{"formula": "HgSiO3", "sg": "R-3c", "xc": "HSE06", "enthalpy of formation [eV per atom]": -1.49}
{"formula": "TbOCl", "sg": "P4/nmm", "xc": "MACE-MPA-0 (machine-learned potential)", "enthalpy of formation [eV per atom]": -3.22, "lab value": "formation enthalpy = -981.8 kJ/mol (powder, average of published experimental values)"}
{"formula": "Sc4Y4As4BiSb3", "sg": "R3m", "xc": "HSE06", "enthalpy of formation [eV per atom]": -1.43}
{"formula": "Ag3Pd3Cd2", "sg": "Fmmm", "xc": "r2SCAN", "enthalpy of formation [eV per atom]": -0.25}